rhombohedral O₃ScTi [R-3] by r2SCAN+U shifted to the HSE06 gap => refractive index perpendicular to the c axis at 589 nm 2.49, refractive index n_c at 589 nm 2.39
orthorhombic Ba₃Hf₂Se₇ [Cmmm] by r2SCAN+rVV10 shifted to the HSE06 gap => a-axis refractive index at 589 nm 3.29, refractive index at 589 nm for light polarized along b 3.61, refractive index n_c at 589 nm 3.67
tetragonal AgCsK₂O₂ [I4/mmm] by r2SCAN+rVV10 shifted to the HSE06 gap => refractive index perpendicular to the c axis at 589 nm 1.89, refractive index n_c at 589 nm 2.11
orthorhombic B₂O₄Sr [Cccm] by r2SCAN shifted to the HSE06 gap => a-axis refractive index at 589 nm 1.66, refractive index at 589 nm for light polarized along b 1.65, refractive index n_c at 589 nm 1.65; vs lab value: B2O4Sr (Pbcn): refractive index = 1.65 (powder, at 589 nm, middle principal value, grain immersion), refractive index = 1.66 (powder, at 589 nm, greatest principal value, grain immersion)
K3MoCl6 [P21/c] by r2SCAN+U+rVV10 shifted to the HSE06 gap => refractive index at 589 nm for light polarized along b 1.80, RI (λ = 589 nm, ⊥ ab plane) 1.80, a-axis refractive index at 589 nm 1.82; vs lab value: refractive index = 1.698 (least principal value, N'p)
orthorhombic BaCrMg₂N₄ [Pmn2₁] by r2SCAN shifted to the HSE06 gap => a-axis refractive index at 589 nm 2.72, refractive index at 589 nm for light polarized along b 2.67, refractive index n_c at 589 nm 2.70
PaMo2O8 [Cm] by r2SCAN shifted to the HSE06 gap => RI (λ = 589 nm, ⊥ ab plane) 2.19, a-axis refractive index at 589 nm 2.41, refractive index at 589 nm for light polarized along b 2.59
triclinic Br₂GdS₂ [P-1] by r2SCAN+rVV10 shifted to the HSE06 gap => real part of the refractive index at 589 nm with the electric field 30° off the b axis 2.05, 589 nm refractive index along an indicatrix axis inclined at 26° to a 2.21, refractive index (589 nm, 37° from c) 2.45
rhombohedral Ag₃BrSe₃Te [R3m] by r2SCAN+rVV10 shifted to the HSE06 gap => refractive index perpendicular to the c axis at 589 nm 3.47, refractive index n_c at 589 nm 2.95
triclinic Cl₄Cs₂F₂Sb [P-1] by r2SCAN+rVV10 shifted to the HSE06 gap => real part of the refractive index at 589 nm with the electric field 56° off the b axis 1.37, refractive index (589 nm, 52° from c) 1.68, 589 nm refractive index along an indicatrix axis inclined at 36° to a 1.88
triclinic Cs₂LiNp₃S₈ [P1] by r2SCAN+rVV10 shifted to the HSE06 gap => real part of the refractive index at 589 nm with the electric field 27° off the b axis 2.01, refractive index at 589 nm nearly normal to the ab plane 2.18, 589 nm refractive index along an indicatrix axis inclined at 4° to a 2.76
Pb2SnS2Cl2 [C2/m] by r2SCAN+rVV10 shifted to the HSE06 gap => refractive index (589 nm, 20° from c) 2.62, refractive index at 589 nm for light polarized along b 2.75, 589 nm refractive index along an indicatrix axis inclined at 45° to a 3.16
tetragonal Fr₃RbTe₂ [P-4m2] by r2SCAN+rVV10 shifted to the HSE06 gap => refractive index perpendicular to the c axis at 589 nm 2.10, refractive index n_c at 589 nm 2.11
FrYSe4 [P4/nbm] by r2SCAN+rVV10 shifted to the HSE06 gap => refractive index perpendicular to the c axis at 589 nm 3.03, refractive index n_c at 589 nm 2.39
C14H6CaCuN2O8 [P21/c] by r2SCAN+rVV10 shifted to the HSE06 gap => refractive index (589 nm, 49° from c) 1.51, refractive index at 589 nm for light polarized along b 1.95, 589 nm refractive index along an indicatrix axis inclined at 34° to a 1.98
monoclinic Na₃S₆TmY₂ [C2/m] by r2SCAN shifted to the HSE06 gap => RI (λ = 589 nm, ⊥ ab plane) 2.21, a-axis refractive index at 589 nm 2.34, refractive index at 589 nm for light polarized along b 2.34
monoclinic C₈H₅Cl₂NO [P2₁/c] by r2SCAN+rVV10 shifted to the HSE06 gap => refractive index n at 589 nm for polarisation normal to (100) 1.74, refractive index at 589 nm for light polarized along b 1.87, refractive index n_c at 589 nm 1.92
orthorhombic As₂F₁₆MgXe₂ [Pbam] by r2SCAN+rVV10 shifted to the HSE06 gap => a-axis refractive index at 589 nm 1.60, refractive index at 589 nm for light polarized along b 1.50, refractive index n_c at 589 nm 1.42
orthorhombic CuPbScSe₃ [Cmcm] by r2SCAN shifted to the HSE06 gap+SOC => a-axis refractive index at 589 nm 4.49, refractive index at 589 nm for light polarized along b 4.46, refractive index n_c at 589 nm 4.63
orthorhombic C₂H₆AlBr₃Te [Pbcm] by r2SCAN+rVV10 shifted to the HSE06 gap => a-axis refractive index at 589 nm 1.85, refractive index at 589 nm for light polarized along b 1.84, refractive index n_c at 589 nm 1.88
monoclinic C₆H₈Ag₅N₃O₁₁S₂ [C2/m] by r2SCAN+rVV10 shifted to the HSE06 gap => refractive index (589 nm, 42° from c) 1.88, 589 nm refractive index along an indicatrix axis inclined at 41° to a 2.01, refractive index at 589 nm for light polarized along b 2.01
monoclinic ordered CuIn₀.₅Al₀.₅SeS [C2] by r2SCAN shifted to the HSE06 gap => refractive index at 589 nm for light polarized along b 2.86, refractive index (589 nm, 33° from c) 2.90, 589 nm refractive index along an indicatrix axis inclined at 12° to a 2.92
monoclinic Br₃Gd₅O₁₀Te₂ [C2/m] by r2SCAN shifted to the HSE06 gap => refractive index (589 nm, 20° from c) 2.04, refractive index at 589 nm for light polarized along b 2.10, 589 nm refractive index along an indicatrix axis inclined at 18° to a 2.14
PbVWO6 [C2] by r2SCAN+U shifted to the HSE06 gap => refractive index (589 nm, 27° from c) 2.28, refractive index at 589 nm for light polarized along b 2.39, 589 nm refractive index along an indicatrix axis inclined at 29° to a 2.52